formula & space group & system & method & remark & result & lab value \\
\hline
Lu2In & P63/mmc & - & PBEsol & - & lowest Γ-point phonon frequency excluding acoustic modes (imaginary reported as negative) 46.59 cm^-1 & - \\
Ti$_5$TaSb$_2$ & #115 & - & PBEsol & - & lowest Γ-point phonon frequency excluding acoustic modes (imaginary reported as negative) 85.42 cm^-1 & - \\
ZrMo$_4$VN$_6$ & #146 & - & PET-OMat-S (machine-learned potential) & - & lowest Γ-point phonon frequency excluding acoustic modes (imaginary reported as negative) 177.2 cm^-1 & - \\
Ge2Sb2S2Te3 & R3m & - & r2SCAN+rVV10 & - & lowest Γ-point phonon frequency excluding acoustic modes (imaginary reported as negative) 29.37 cm^-1 & - \\
PtAg$_3$ & #221 & [001] axis strained uniaxially by +2% & HSE06 & - & lowest Γ-point phonon frequency excluding acoustic modes (imaginary reported as negative) 106.6 cm^-1 & - \\
Zr$_2$PtAl$_3$ & #65 & - & HSE06 & - & lowest Γ-point phonon frequency excluding acoustic modes (imaginary reported as negative) 92.86 cm^-1 & - \\
MgBe$_2$P$_2$ & #164 & - & PET-OMat-S (machine-learned potential) & - & lowest Γ-point phonon frequency excluding acoustic modes (imaginary reported as negative) 158.4 cm^-1; average lattice thermal conductivity at 300 K 12.90 W/(m K); phonon thermal conductivity perpendicular to the c-axis at 300 K 14.18 W/(m K); phonon thermal conductivity along the c-axis at 300 K 10.33 W/(m K); directionally averaged lattice thermal conductivity at 300 K without isotope scattering 13.26 W/(m K) & - \\
NiAs-type PtSn & P63/mmc & +1.5% biaxial strain in the (0001) plane, other dimensions held & PBEsol & - & lowest Γ-point phonon frequency excluding acoustic modes (imaginary reported as negative) 67.20 cm^-1 & - \\
SrAu2AgZn2 & P-3m1 & - & MACE-MPA-0 (machine-learned potential) & - & lowest Γ-point phonon frequency excluding acoustic modes (imaginary reported as negative) 49.44 cm^-1 & - \\
ZnCN2 & I-42d & -1% uniaxial strain along [110] & PBEsol & - & lowest Γ-point phonon frequency excluding acoustic modes (imaginary reported as negative) 55.72 cm^-1; average ε$_∞$ 3.718; polarization-averaged long-wavelength refractive index 1.928 & - \\
ScNi4Pb & Cmmm & - & r2SCAN & - & lowest Γ-point phonon frequency excluding acoustic modes (imaginary reported as negative) -29.09 cm^-1 & - \\
InGaAlP3 & Cc & - & GFN1-xTB (tight binding) & - & lowest Γ-point phonon frequency excluding acoustic modes (imaginary reported as negative) 60.14 cm^-1 & - \\
MgPt$_3$Ag$_2$ & #164 & - & HSE06 & - & lowest Γ-point phonon frequency excluding acoustic modes (imaginary reported as negative) 64.33 cm^-1 & - \\
MgCdZn2S4 & P-42m & - & PET-OMAD-S (machine-learned potential) & - & lowest Γ-point phonon frequency excluding acoustic modes (imaginary reported as negative) 67.13 cm^-1 & - \\
Pb2MgSSe2 & Imm2 & - & r2SCAN & - & lowest Γ-point phonon frequency excluding acoustic modes (imaginary reported as negative) -33.85 cm^-1 & - \\
dilithium oxide & #225 & under biaxial strain of +2.4% in the (110) plane & r2SCAN+D3(BJ)-ATM & - & lowest Γ-point phonon frequency excluding acoustic modes (imaginary reported as negative) 412.7 cm^-1; average ε$_∞$ 2.741; polarization-averaged long-wavelength refractive index 1.655 & unstrained Li2O (Fm-3m): electronic permittivity = 2.68 (infrared reflectivity), refractive index = 1.644 (at 589.3 nm, 293 K) \\
WAlO$_4$ & #12 & under biaxial strain of +2% in the (001) plane & PBEsol & - & lowest Γ-point phonon frequency excluding acoustic modes (imaginary reported as negative) 144.7 cm^-1 & - \\
ScRu$_2$GeP & #107 & - & PBEsol & - & lowest Γ-point phonon frequency excluding acoustic modes (imaginary reported as negative) 129.9 cm^-1 & - \\
GeSi7 & R3 & - & PBEsol & metallic, and in good metals electrons carry most of the heat; the lattice part leaves out scattering by electrons, so may be too high & lowest Γ-point phonon frequency excluding acoustic modes (imaginary reported as negative) 118.3 cm^-1; average lattice thermal conductivity at 300 K 9.066 W/(m K); phonon thermal conductivity perpendicular to the c-axis at 300 K 8.627 W/(m K); phonon thermal conductivity along the c-axis at 300 K 9.946 W/(m K); directionally averaged lattice thermal conductivity at 300 K without isotope scattering 9.291 W/(m K) & - \\
NaHSe & P21/m & - & PET-OMat-S (machine-learned potential) & - & lowest Γ-point phonon frequency excluding acoustic modes (imaginary reported as negative) 50.03 cm^-1 & - \\
Hg$_3$Zn$_4$Se$_7$ & #146 & lattice fixed to that of Cd$_3$Zn$_4$Se$_7$ & HSE06 & - & lowest Γ-point phonon frequency excluding acoustic modes (imaginary reported as negative) 33.37 cm^-1 & - \\
SnGe7C2 & I-4m2 & -1% biaxial strain in the (100) plane & r2SCAN & - & lowest Γ-point phonon frequency excluding acoustic modes (imaginary reported as negative) 35.92 cm^-1 & - \\
ZnTe & P3m1 & - & r2SCAN & - & lowest Γ-point phonon frequency excluding acoustic modes (imaginary reported as negative) 17.70 cm^-1 & - \\
MgHfAg$_4$ & #65 & at 3 GPa & SevenNet-l3i5 (machine-learned potential) & - & lowest Γ-point phonon frequency excluding acoustic modes (imaginary reported as negative) -28.61 cm^-1 & - \\